DFT-PBEsol run on RbTlCu2H4 in F-43m finished: average volume per atom = 14 Å³ per atom
PET-OMat-S (machine-learned potential) run on TaMnGaC in P-6m2 finished: E_form = -0.3 eV per atom
DFT (LDA) run on ordered Cd0.5Hg0.5S0.25Te0.75 in P3m1, trigonal, +1% equibiaxial strain in (0001) finished: elastic strain energy = 1.438 meV atom⁻¹, mean in-plane stress (negative in compression) = 0.796 GPa
r2SCAN+rVV10 run on LaPt4In in Cmmm finished: average volume per atom = 19 Å³ per atom
PET-MAD-S 1.6 (machine-learned potential) run on Nb4InGaC2 in P-6m2, -0.8% biaxial strain in the (0001) plane finished: average volume per atom = 15 Å³ per atom
DFT-r2SCAN run on Ti7W5 in Cmmm, orthorhombic, (001) plane strained biaxially by +3%, remaining dimensions unchanged finished: average nearest-neighbor distance = 2.760 Å, shortest center-to-vertex distance in the Ti coordination polyhedron = 2.716 Å, largest Ti–ligand distance in the first coordination shell = 3.683 Å
DFT-PBEsol run on LuAlH6 in R-3m finished: conduction-band effective mass = 0.26 m_e
SOGGA run on In2Ge2S7 in Fd-3m, cubic, pressure: 2 GPa finished: average volume per atom = 20 Å³ per atom
DFT-HSE06 run on Cu6Sn in R-3m, rhombohedral, +2.25% equibiaxial strain in (10-10) finished: calculated electronic band gap = 0.0 eV
DFT-r2SCAN run on TiTaNiGa5 in P4/mmm, tetragonal finished: E_form = -0.2 eV per atom
DFT (LDA) run on LiC2Se2 in C2/m, monoclinic finished: average volume per atom = 19 Å³ per atom
DFT-r2SCAN run on LiZrIrSi in F-43m finished: average volume per atom = 15 Å³ per atom
HSE06+D3(BJ) run on selenium in C2221, orthorhombic, +1% uniaxial deformation along [100], cell otherwise fixed finished: calculated electronic band gap = 1.6 eV; vs experiment: unstrained Se (hexagonal selenium, P3121): band gap 1.8 eV (quoted experimental value)
BEEF-vdW run on Ru4IrCo in P3m1, -0.8% uniaxial strain along [11-20] finished: net magnetization = 0.2 Bohr magnetons per atom
DFT-HSE06 run on NbCu3Al in Cmcm, orthorhombic finished: density of states N(E) averaged over approximately EF ± 0.2 eV = 0.355 states/eV per atom
OFR2 run on MnAu9Co2 in P4/mmm, tetragonal finished: net magnetization = 0.7 Bohr magnetons per atom